Computed values

Compound & Space group & Case & experiment & Theory & Remark & Result \\
\hline
monoclinic Ga3Al3N5As & #8 & - & - & DFT-PBEsol & - & ρ_calc 4.796 g/cm^3; average distance from each atom to its closest neighbor 1.952 Å; a 12.30 Å; cell length b 3.255 Å; c lattice constant 7.797 Å; conventional unit cell angle β 105.2 ° \\
B2 MgSc & Pm-3m & - & - & DFT-r2SCAN & - & D(E) averaged from about 0.4 eV below to about 0.4 eV above E_F 0.995 states/eV per atom \\
SnS2 & - & 2D form & - & optB88-vdW & - & IP 7.00 eV \\
orthorhombic TiGeSi & #22 & -1% (001) biaxial strain & - & MACE-MPA-0 (machine-learned potential) & - & volume per atom 14.8 Å^3/atom \\
tetragonal Pb2SnTiO6 & #99 & input structure in space group P4mm & - & DFT-PBE & - & calculated band gap 2.28 eV \\
TiMoSe2Te2 & Pm & - & - & DFT (LDA) & - & ΔE_f -0.61 eV/atom \\
NaCl-type NaH & - & -0.5% (001) biaxial strain & unstrained NaH (B1, Fm-3m): refractive index = 1.47 (at 589 nm) & DFT-PBEsol & - & lowest zone-center optical phonon frequency (negative if imaginary) 507.3 cm-1; mean clamped-ion dielectric constant 3.261; direction-averaged n(0) 1.806; extraordinary minus ordinary refractive index 0.004 \\
trigonal RuCrN2 & #156 & - & - & PET-OMat-S (machine-learned potential) & - & bulk modulus B_0 209 GPa \\
zinc-blende AlAs & - & -1% (001) biaxial strain & - & DFT-r2SCAN & - & strain energy 1.799 meV atom⁻¹; half-trace of the in-plane stress tensor (compression negative) -1.244 GPa \\
tetragonal ScBa2NbO6 & #123 & +0.8% (001) biaxial strain & - & DFT (LDA) & - & calculated band gap 0.45 eV \\
GeSn5N8 & F-43m & - & - & DFT-PBEsol & - & Voigt–Reuss–Hill shear modulus 107.4 GPa; E_Hill 269.3 GPa; single-crystal elastic constant C11 284.2 GPa; single-crystal elastic constant C12 131.2 GPa; single-crystal elastic constant C44 134.8 GPa \\
monoclinic B2NAs & #12 & -1% (001) biaxial strain & - & rVV10 & - & D(E) averaged from about 0.2 eV below to about 0.2 eV above E_F 0.135 states/eV per atom; strain energy 2.138 meV atom⁻¹; half-trace of the in-plane stress tensor (compression negative) -2.727 GPa \\
monoclinic HfWV2Si4 & #6 & - & - & PET-OMat-S (machine-learned potential) & - & Voigt–Reuss–Hill shear modulus 91.66 GPa; E_Hill 234.5 GPa; Poisson's ratio (Voigt–Reuss–Hill average) 0.279; polycrystalline longitudinal sound velocity 6.034 km s⁻¹; polycrystalline shear wave velocity 3.339 km s⁻¹; Debye temperature from elastic wave velocities 453.6 K \\
In2SeS & - & sheet & - & PBEsol+D3(BJ)-ATM+SOC & without LO-TO splitting & top zone-centre optical mode 281 cm-1 \\
Nb3CB2 & Amm2 & - & - & DFT-r2SCAN & - & ΔE_f -0.41 eV/atom \\
NbTiN2 & P3m1 & - & - & DFT-PBEsol & - & ρ_calc 5.685 g/cm^3; average distance from each atom to its closest neighbor 1.960 Å; a 3.168 Å; c lattice constant 5.671 Å; average nearest-neighbor distance at the 4-coordinate Ti site 1.958 Å \\
monoclinic Mo4Se7Te & #6 & +1.5% (001) biaxial strain & - & GFN1-xTB (tight binding) & doubtful: it relaxed to a cell whose proportions differ from the given one's by over 8% & effective mass of electrons 1.07 m_0 \\
tetragonal YTaO4 & #115 & at 12 gigapascals & YTaO4 (phase not stated) at ambient pressure: optical gap = 5.0 eV (luminescence excitation spectrum) & DFT-PBE & - & calculated band gap 2.41 eV \\
Li8PbO6 & R-3 & - & - & DFT-HSE06 & - & calculated minimum direct energy gap 4.174 eV \\
RhAl & P3m1 & - & - & DFT-PBE & - & calculated band gap 0.00 eV \\
monoclinic Cr2HfTiN4 & #10 & +3.6% [100]/[010] shear strain & - & DFT-PBE & - & D(E) averaged from about 0.2 eV below to about 0.2 eV above E_F 0.255 states/eV per atom; spin polarization near E_F -69.34 %; maximum atom-resolved spin moment 2.329 Bohr magnetons; strain energy 6.467 meV atom⁻¹; stress in shear 5.923 GPa \\
tetragonal Rb3Na2Br5 & #139 & +3% (001) biaxial strain & - & DFT-PBE & doubtful & m_h* (harmonic average over directions) 1.895 m_0 \\
tetragonal BaTiO3 & #99 & at 8 gigapascals & - & rigid-ion Morse (force field) & doubtful & lowest zone-center optical phonon frequency (negative if imaginary) 205.0 cm-1 \\
orthorhombic WMoN2 & #26 & +3% (100) biaxial strain & - & DFT-PBEsol & - & D(E) averaged from about 0.2 eV below to about 0.2 eV above E_F 0.491 states/eV per atom; strain energy 40.62 meV atom⁻¹; half-trace of the in-plane stress tensor (compression negative) 20.95 GPa \\
hexagonal Ag2O & P-3m1 & +2% uniaxial strain along [11-20] & unstrained Ag2O (Pn-3m): volume = 17.98 Å³/atom (diffraction) & PET-MAD-S 1.6 (machine-learned potential) & - & volume per atom 14.2 Å^3/atom \\
zincite (ZnO) & - & +0.75% uniaxial strain parallel to [11-20] & unstrained ZnO (P63mc): volume = 11.80 Å³/atom (diffraction) & PBE+D3 & - & volume per atom 12.3 Å^3/atom \\
TiSiO4 & P21/c & - & - & DFT-PBEsol & - & volume per atom 9.1 Å^3/atom \\
monoclinic ZnWO4 & - & +1% (001) biaxial strain & - & mBJ & - & calculated minimum direct energy gap 3.869 eV \\
tetragonal PdSe & #84 & -3.6% uniaxial strain parallel to [110] & - & DFT-PBEsol & - & D(E) averaged from about 0.4 eV below to about 0.4 eV above E_F 0.234 states/eV per atom; strain energy 5.463 meV atom⁻¹; axial stress under uniaxial loading (tensile positive) -2.363 GPa \\
hexagonal Ga2TeSe & #187 & +0.8% uniaxial strain parallel to [1-100] & - & PBE+D3(BJ) & without LO-TO splitting & top zone-centre optical mode 293 cm-1 \\
rhombohedral Pb6C5Ge & #146 & - & - & PET-MAD-S 1.6 (machine-learned potential) & - & bulk modulus B_0 70 GPa \\
monoclinic GaScSi2O7 & #5 & - & - & DFT-PBE & doubtful: it includes the strain energy of another functional's geometry & ΔE_f -2.67 eV/atom \\